First-principles data

With DFT-PBEsol, we obtain for rhombohedral Pb3ZnS3Se (space group R3m, No. 160) a cell volume per atom of 23.6 Å³/atom. With DFT-PBEsol, we obtain for tetragonal MnCu3Al2 intermetallic (space group P4/mmm, No. 123) (at the lattice parameters of MnRu3Al2) a near-Fermi-level density of states (DOS, window half-width ≈ 0.2 eV) of 0.389 states/eV per atom, a near-EF spin polarization of -28.02 %, a maximum local spin moment of 3.499 μB and an orbital moment m_orb of the most strongly magnetic element of 0.004 μB. With DFT (r2SCAN), we obtain for orthorhombic ordered CdS0.6Se0.4 (space group Immm, No. 71) (strained +0.75% in shear between [001] and [100]) an E_strain of 0.152 meV/atom and a shearing stress of 0.299 GPa. Calculations on orthorhombic MoCr5AlGa intermetallic (space group Pmm2, No. 25) (ε_biax = -2.4% in the (001) plane) with PET-MAD-S 1.6 (machine-learned potential) yield a cell volume per atom of 12.0 Å³/atom. Calculations on CuBi2PtO6 (space group R3) with DFT-PBEsol yield a unit cell dimension a of 5.648 Å, a c-axis lattice parameter of 13.57 Å, a ρ of 10.27 g/cc and a mean nearest-neighbour (NN) spacing of 2.093 Å. With DFT (r2SCAN), we obtain for tetragonal BeCd4S5 (beryllium cadmium sulfide) (space group I-4, No. 82) (ε_biax = +2.25% in the (001) plane) a directionally averaged hole effective mass (harmonic mean) of 0.418 m_0, an E_strain of 4.139 meV/atom and a mean in-plane normal stress in the tension-positive convention of 1.365 GPa. With MACE-MPA-0 (machine-learned potential), we obtain for monoclinic Ca4Ni4Al intermetallic (space group C2/m, No. 12) a minimum optical phonon frequency ω_min at the Γ point (imaginary modes negative) of 93.32 1/cm. With optB88-vdW, we obtain for rhombohedral LaTlS2 (lanthanum thallium sulfide) (space group R-3m, No. 166) (at the lattice parameters of LaTlSe2) a computed lowest direct band-gap energy E_dir of 2.437 eV. With PBEsol+D3(BJ)-ATM, we obtain for Hf3C2N (space group P-3m1) a formation energy per atom of -1.41 eV/atom. With DFT-PBEsol, we obtain for Ag4PbGeSe2Te4 (space group Cm) a cell volume per atom of 27.8 Å³/atom. With PBEsol+D3(BJ), we obtain for cubic BaS (barium sulfide) (space group Pm-3m, No. 221) a cell volume per atom of 26.0 Å³/atom. In experiments on BaS (Fm-3m), the volume is 32.58 Å³/atom (diffraction). With OFR2, we obtain for rhombohedral Sr3BiO6 (strontium bismuth oxide) (space group R-3, No. 148) a formation energy per atom of -2.06 eV/atom.